Computed values

formula & symmetry & system & method & remark & result & experiment \\
\hline
Mg6Si2SO & C2/m & - & MACE-MPA-0 (machine-learned potential) & - & shear modulus (VRH average) 11.97 GPa; modulus of elasticity (Hill average) 33.70 GPa; maximum zone-centre phonon frequency ω_max of the modelled cell 356.9 cm-1; VRH Poisson's ratio 0.408; longitudinal sound speed in the polycrystalline material 5.895 km s⁻¹; polycrystalline transverse sound velocity 2.323 km s⁻¹ & - \\
platinum germanide (Pt3Ge2) & Cmcm, orthorhombic & arsenic replacing germanium (As_Ge) (7-fold site), 1 in 12 & r²SCAN & - & substitutional energy 0.5 eV & - \\
(001) NaCdSbS3 surface & C2/c, monoclinic & 16.5 Å film & HISS & - & E_vac − E_CBM 2.5 eV & - \\
In8Te2Se3S3 & Pm, monoclinic & gallium replacing indium (Ga_In) (site 3 of 8), 1 in 16 & HSE06+D3(BJ) & - & calculated largest eigenvalue gap in the neighborhood of the Fermi level 1.290 eV; calculated occupied-unoccupied gap 1.290 eV & - \\
Sr4Mg2In6Al7Cd & Amm2, orthorhombic & middle pair & optB88-vdW & doubtful: it includes the strain energy of another functional's geometry & defect–defect interaction energy (negative if attractive) 0.061 eV & - \\
cubic pyrochlore Ca2Nb2O7 & - & - & r²SCAN & - & a 10.44 Å & a = 10.34 Å (diffraction) \\
intermetallic Sr3ScIn12 & P4/mmm, tetragonal & lead replacing indium (Pb_In) (site 3 of 5), 1 in 24 & PBEsol & - & near-Fermi-level density of states (DOS, window half-width ≈ 0.4 eV) 0.515 states/eV per atom & - \\
GaTaO4 & Pna21 & (100) surface, 8.4 Å film & PBEsol & - & surface energy per unit area 1.1 J/m² & - \\
tantalum tungsten molybdenum selenide (TaW2MoSe8) & Cm, monoclinic & neutral tungsten vacancy defect (v_W) (site 2 of 2), 24-atom cell, from the pure elements & rVV10 & - & defect formation energy 2.8 eV & - \\
rock-salt ScS & Fm-3m & B substituting for S, 1 in 16 & HSE06 & - & near-Fermi-level density of states (DOS, window half-width ≈ 0.4 eV) 0.428 states/eV per atom & - \\
Ge5Si2C & Pm, monoclinic & - & LDA & - & near-Fermi-level density of states (DOS, window half-width ≈ 0.4 eV) 0.127 states/eV per atom & - \\
ZnV2O6 & Amm2 & neutral Zn interstitial, 36-atom cell, from the pure elements & PBEsol & - & defect formation energy -1.7 eV & - \\
1T'-TaTe2 & - & - & v2-sregTM & - & near-Fermi-level density of states (DOS, window half-width ≈ 0.4 eV) 0.387 states/eV per atom & - \\
GdCuOSe & P4/nmm, tetragonal & iodine replacing selenium (I_Se), 1 in 8 & HSE06 & doubtful & total magnetization of the cell 56.5 μ_B; maximum local spin moment 6.878 μ_B & - \\
titanium manganese phosphide (Ti6MnP2) & P-62m, hexagonal & - & r²SCAN & - & atomic volume 15 Å³ per atom & - \\
RuSi4P4 & P1 & As substituting for P (site 4 of 4), 1 in 24 & optB88-vdW & - & calculated largest eigenvalue gap in the neighborhood of the Fermi level 1.469 eV; calculated occupied-unoccupied gap 1.469 eV & undoped RuSi4P4 (P1): band gap 1.9 eV (powder, diffuse reflectance) \\